trigonal In3Ni2 [#164], substitutional niobium on the nickel site (Nb_Ni), 1 of 12 replaced; GGA-PBEsol; density of states within about 0.4 eV of the Fermi level: 0.443 states/eV per atom
tetragonal AuGa7La2 [#115], substitutional silver on the gold site (Ag_Au), 1 of 4 replaced; GGA-PBEsol; density of states within about 0.4 eV of the Fermi level: 0.316 states/eV per atom
famatinite (Cu3S4Sb), substitutional lithium on the antimony site (Li_Sb), 1 of 4 replaced; r²SCAN; density of states within about 0.4 eV of the Fermi level: 0.484 states/eV per atom
tetragonal Co4CrGa3 [#123], substitutional tin on the gallium site (Sn_Ga) (14-fold site), doped with 16.7% tin; v2-sregTM; density of states within about 0.4 eV of the Fermi level: 0.522 states/eV per atom; net spin moment of the cell: 8.708 μB; largest spin moment on one atom: 1.670 μB
D019 SnTi3 [#194]; r2SCAN+SOC; density of states within about 0.4 eV of the Fermi level: 1.115 states/eV per atom
monoclinic Al7GeTi4 [#5], far configuration; r²SCAN; density of states within about 0.4 eV of the Fermi level: 0.464 states/eV per atom; interaction energy of the pair (negative for attraction): 0.096 eV
tetragonal AgBaMg [#139], neutral barium monovacancy (V_Ba), supercell of 30 atoms; r²SCAN; density of states within about 0.4 eV of the Fermi level: 0.696 states/eV per atom
Ni2Ge [P-62m], neutral Ge-on-Ni antisite (13-fold site), 27-atom cell; GGA-PBEsol; density of states within about 0.4 eV of the Fermi level: 0.332 states/eV per atom
monoclinic Au4Bi3In4Sb [#8], neutral gold monovacancy (V_Au) (next to 4 Bi, 3 In and 1 Sb), supercell of 36 atoms; HSE; density of states within about 0.4 eV of the Fermi level: 0.372 states/eV per atom
hexagonal Nb3Te4 [#176], substitutional sulfur on the tellurium site (S_Te) (6-fold site), 1 of 16 replaced; AM05; density of states within about 0.4 eV of the Fermi level: 0.447 states/eV per atom
cubic AlCTi3 [#221]; GGA-PBEsol; density of states within about 0.4 eV of the Fermi level: 0.655 states/eV per atom; shear modulus (Hill average): 108.2 GPa; Young's modulus (Hill average): 265.9 GPa; elastic constant C11: 346.9 GPa; elastic constant C12: 71.94 GPa; elastic constant C44: 92.13 GPa; vs experiment: shear modulus 83.4 GPa (powder), Young's modulus 208.9 GPa (powder)
Ta2NbWSe8 [Pmm2], P substituting for Se (next to 1 Ta and 2 W), 1 in 16; rVV10; density of states within about 0.4 eV of the Fermi level: 0.599 states/eV per atom